1. monoclinic ordered Ge0.25Si0.75O2 in C2, No. 5: PBEsol volume per atom 14.5 Å^3/atom
2. rhombohedral Cd2BiCl in R3m, No. 160: PBE+D3(BJ) (remark: doubtful) cell length c 20.04 Å
3. tetradymite-type Sb2SeTe2, -1% biaxial strain in the (0001) plane: LDA E_strain 1.705 meV/atom, half-trace of the in-plane stress tensor (compression negative) -0.903 GPa
4. orthorhombic PtCu in Cmmm, No. 65: PBE D_calc 15.18 g/cm³, average nearest-neighbor distance 2.612 Å, lattice parameter a 2.750 Å, b lattice parameter 4.632 Å, cell length c 4.443 Å, average Pt-site bond length (14 nearest neighbors) 2.826 Å [expt.: PtCu (hongshiite, R-3m): density = 15.75 g/cm³]
5. Pd4SiGe3 in I4mm: PBE E_f -0.41 eV per atom
6. monoclinic ordered Sn0.375Ge0.625 in Cm, No. 8: PBE volume per atom 28.4 Å^3/atom
7. hexagonal CdTe, -1% biaxial strain in the (0001) plane: LDA mh* (harmonic average over directions) 0.164 m₀, E_strain 1.625 meV/atom, half-trace of the in-plane stress tensor (compression negative) -0.786 GPa [expt.: unstrained CdTe (F-43m): hole mass = 0.63 m_e]
8. Cd2Zn2SeSTe2 in P3m1: PBEsol mh* (harmonic average over directions) 0.204 m₀
9. AgCu2Ge in Pm: SevenNet-l3i5 (machine-learned potential) GH 17.86 GPa, E_VRH 50.55 GPa, Poisson's ratio νH in the Hill approximation 0.415, longitudinal sound speed in the polycrystalline material 3.763 km s⁻¹, polycrystalline transverse sound velocity 1.433 km s⁻¹, ΘD (elastic) 197.7 K
10. rhombohedral Zr2Ni8AgGa in R3m, No. 160, -3% biaxial strain in the (0001) plane: SevenNet-l3i5 (machine-learned potential) volume per atom 12.8 Å^3/atom
11. CsPbI3 in I4/mcm, +2.4% uniaxial strain along [100]: PBE+D3 average electron effective mass 0.18 m₀
12. monoclinic CaZrPd4P4 in C2/m, No. 12, +1% biaxial strain in the (100) plane: LAK DOS near EF (about ±0.2 eV) 0.302 states/eV per atom
13. cubic Ta6Co16Ge7 in Fm-3m, No. 225: PBE magnetic moment per atom 0.00 Bohr magnetons per atom
14. rhombohedral SrZrN2 in R-3m, No. 166: HSE06@PBE theoretical direct band gap 1.854 eV
15. La2AuGe3Si3 in Amm2: PBEsol lattice parameter a 4.168 Å, b lattice parameter 4.053 Å, cell length c 22.39 Å, D_calc 6.821 g/cm³, average nearest-neighbor distance 2.579 Å, minimum first-shell distance around Si 2.395 Å
16. cubic TlPbI3 in Pm-3m, No. 221, at 4 GPa: MS2 volume per atom 41.4 Å^3/atom [expt.: TlPbI3 (Cmcm) at ambient pressure: volume = 40.81 Å³/atom (diffraction)]